First-principles data

| crystal | system | theory | volume per atom [Å^3/atom] | lab value |
|---|---|---|---|---|
| zinc-blende iron mononitride | ε_[110] = -0.8%, uniaxial | optB88-vdW | 9.5 | unstrained FeN (F-43m): volume 9.99 Å³/atom (diffraction) |